{"formula": "In3PSb2", "sg": "No. 156", "xc": "GGA-PBEsol", "c33 [GPa]": 90.80, "c44 [GPa]": 20.01, "Poisson's ratio (Voigt–Reuss–Hill average)": 0.301, "empirically estimated Vickers hardness [GPa]": 3.342}
{"formula": "(010)-oriented Hf4CN3 surface", "sg": "No. 12", "case": "8.1 Å thick film", "xc": "GGA-PBE", "DOS near E_F (about ±0.2 eV) [states/eV per atom]": 0.509}
{"formula": "Al2B3As3P2", "sg": "No. 8", "xc": "PET-MAD-S 1.6+D3(BJ) (machine-learned potential)", "bulk elastic modulus [GPa]": 104}
{"formula": "(010)-oriented GaAl2Li3O6 surface", "sg": "No. 12", "case": "8.5 Å thick film", "xc": "GGA-PBEsol", "avg. NN distance r_NN [angstrom]": 1.890, "z_max − z_min of the slab's atomic positions [angstrom]": 7.220, "minimum interatomic distance [angstrom]": 1.767}
{"formula": "ordered In0.75Al0.25P", "sg": "No. 115", "case": "O_i^0 defect, relative to the pure elements, supercell of 32 atoms", "xc": "r²SCAN", "remark": "doubtful: it includes the strain energy of another functional's geometry", "E_f [eV]": -2.24}
{"formula": "Al2SbAs", "sg": "P-4m2", "xc": "GGA-PBEsol", "isotropic shear modulus μ (Hill approximation) [GPa]": 33.18, "VRH Young's modulus [GPa]": 84.40, "c11 [GPa]": 112.5, "c12 [GPa]": 26.23}
{"formula": "SiC", "sg": "No. 8", "case": "B_C defect (next to 2 C and 2 Si), sublattice concentration 1/15", "xc": "GGA-PBE", "energy of substitution [eV]": -1.92}
{"formula": "InScSi2O7", "sg": "No. 5", "case": "Sc_i^0 defect, 33-atom host supercell", "xc": "r²SCAN", "max. displacement of host atoms [angstrom]": 0.864}
{"formula": "(110)-oriented Ni surface", "case": "6.2 Å thick film", "xc": "GGA-PBEsol", "work function Φ [eV]": 4.21, "experimental value": "work function 5.04 eV (fcc, single crystal, (110) face, photoemission)"}
{"formula": "A7 Sb", "case": "Te_Sb defect, sublattice concentration 1/32", "xc": "DFT-LDA", "remark": "doubtful", "DOS near E_F (about ±0.4 eV) [states/eV per atom]": 0.283}
{"formula": "epsilon-InSe", "sg": "No. 187", "case": "two-dimensional crystal, 2-layer", "xc": "DFT-LDA", "E_vac − E_CBM [eV]": 4.97, "experimental value": "InSe (layered, R3m): electron affinity 4.45 eV (few layers)"}
{"formula": "CuTe2Cl", "sg": "No. 14", "case": "two-dimensional crystal, 2-layer", "xc": "PBE+D3(BJ)", "ionization energy [eV]": 5.03}
{"formula": "Al4AsP3O16", "sg": "No. 82", "xc": "MACE-MPA-0+D3(BJ) (machine-learned potential)", "isotropic shear modulus μ (Hill approximation) [GPa]": 20.40, "VRH Young's modulus [GPa]": 45.24, "c11 [GPa]": 38.12, "c12 [GPa]": -1.36, "c13 [GPa]": 13.69, "c33 [GPa]": 57.30}
{"formula": "VTa", "sg": "No. 65", "xc": "GGA-PBEsol", "DOS near E_F (about ±0.2 eV) [states/eV per atom]": 1.717, "average electron speed at the Fermi level [10⁵ m/s]": 3.915}
{"formula": "(100)-oriented ordered Sn0.5Si0.5 surface", "sg": "No. 51", "case": "film thickness: 6.3 Å, termination: H", "xc": "GGA-PBE", "E_vac − E_CBM [eV]": 3.39}
{"formula": "Mn2Co2Al3In", "sg": "Fmmm", "xc": "GGA-PBE", "formation energy from the elements [eV atom⁻¹]": -0.16}
{"formula": "(110)-oriented ordered Zr0.5Ti0.5O2 surface", "sg": "No. 26", "case": "3.6 Å thick film", "xc": "RPBE", "ionization energy [eV]": 7.12}
{"formula": "In3ScO6", "sg": "No. 146", "case": "Ca_Sc defect, sublattice concentration 1/4", "xc": "PET-OMat-S (machine-learned potential)", "energy of substitution [eV]": 2.96}
{"formula": "ordered AlP0.25As0.75", "sg": "No. 25", "case": "Sb_As defect (site 2 of 2), sublattice concentration 1/12", "xc": "r²SCAN+D3(BJ)", "calculated largest energy gap near the Fermi level [eV]": 1.579, "calculated ε(lowest unoccupied) − ε(highest occupied) [eV]": 1.579}
{"formula": "(110)-oriented ReTaS2Te2 surface", "sg": "No. 44", "case": "5.1 Å thick film", "xc": "GGA-PBE", "work function Φ [eV]": 4.80}
{"formula": "SnCuAg2", "sg": "No. 31", "xc": "PET-OMat-S (machine-learned potential)", "volume per atom [Å³ per atom]": 17.8}
{"formula": "ordered Ta0.8Nb0.2C", "sg": "No. 166", "case": "Vac_C^0 defect (site 3 of 3), 40-atom host supercell", "xc": "GGA-PBEsol", "mean radial shift ⟨Δr⟩ of the defect's first neighbours (negative if inward) [angstrom]": 0.032, "max. displacement of host atoms [angstrom]": 0.044}
{"formula": "BaCsI3", "sg": "No. 62", "xc": "GGA-PBEsol", "remark": "doubtful: a label or description may not fit the structure that was computed", "hole conductivity effective mass (directional harmonic mean) [m_e]": 1.013}
{"formula": "Ta2WNbS6Se2", "sg": "No. 6", "xc": "r²SCAN", "remark": "doubtful: it includes the strain energy of another functional's geometry", "formation energy from the elements [eV atom⁻¹]": -1.03}
{"formula": "VHf2N3", "sg": "No. 164", "case": "Zr_Hf defect (site 1 of 2), dopant: Zr, 25%", "xc": "DFT-LDA", "DOS near E_F (about ±0.4 eV) [states/eV per atom]": 0.517}
{"formula": "ordered Al0.5In0.5N", "sg": "No. 8", "case": "P_N defect (site 3 of 4), sublattice concentration 1/16", "xc": "r²SCAN", "unit cell dimension a [angstrom]": 12.33, "cell parameter along the b axis [angstrom]": 3.335, "c [angstrom]": 5.846, "avg. dopant–NN distance (4 neighbors) [angstrom]": 2.317, "per-atom volume change ΔV/V_0 [%]": 3.860}
{"formula": "ordered Sn0.625Ge0.375", "sg": "No. 215", "case": "P_Ge defect, sublattice concentration 1/12", "xc": "GGA-PBEsol", "DOS near E_F (about ±0.4 eV) [states/eV per atom]": 0.140}
{"formula": "ordered WS0.5Se1.5", "sg": "No. 12", "case": "two-dimensional crystal, 2-layer", "xc": "rev-vdW-DF2", "calculated direct band gap [eV]": 1.462}
{"formula": "TiGeN2O", "sg": "Cc", "xc": "HSE", "calculated band-gap energy [eV]": 3.93}
{"formula": "GeAsSe", "case": "Se_Ge^0 defect (site 1 of 2) in a sheet, relative to the pure elements, supercell of 24 atoms", "xc": "PET-OMat-S+D3(BJ) (machine-learned potential)", "E_f [eV]": 1.82}
{"formula": "HfZrSe2Te2", "sg": "P3m1", "case": "neutral Hf vacancy, 24-atom cell, from the pure elements", "xc": "PBE+D3(BJ)", "remark": "doubtful: the cell, or its vacuum, may be too small for this result", "E_f [eV]": 4.83}
{"formula": "Y2ScGaN4", "sg": "Cm", "xc": "GGA-PBEsol", "average bond length from Y to its 6 closest atoms [angstrom]": 2.372}